PET-OMat-S (machine-learned potential) run on Fe4Pt5Ni in P4/mmm finished: V/N = 13 A^3/atom
DFT-r2SCAN run on HfNb2C3 in P-3m1 finished: V/N = 12 A^3/atom
AM05 run on Ca3SiO in Pm-3m finished: V/N = 20 A^3/atom [observed: Ca3SiO (Pnma): volume 20.98 Å³/atom (diffraction)]
DFT-r2SCAN run on LaYRuCu in F-43m finished: V/N = 22 A^3/atom
PET-OMat-S (machine-learned potential) run on ZrVMoGa4 in I-4m2 finished: V/N = 16 A^3/atom
DFT-r2SCAN run on Cs2OsCl5Br in I4mm finished: V/N = 31 A^3/atom
DFT-HSE06 run on Zr6CN4O in C2 finished: V/N = 12 A^3/atom
DFT-PBEsol run on ordered PuSb0.75P0.25 in Pm-3m finished: V/N = 27 A^3/atom
DFT-PBEsol run on La2I5 in P21/m finished: V/N = 38 A^3/atom [observed: volume 39.52 Å³/atom (293 K, diffraction)]
r2SCAN+rVV10 run on CoPdNi in C2/m finished: V/N = 12 A^3/atom
DFT-HSE06 run on Zr3CuN in Cmcm finished: V/N = 17 A^3/atom
DFT-r2SCAN run on Au2Ag8In in C2/m finished: V/N = 18 A^3/atom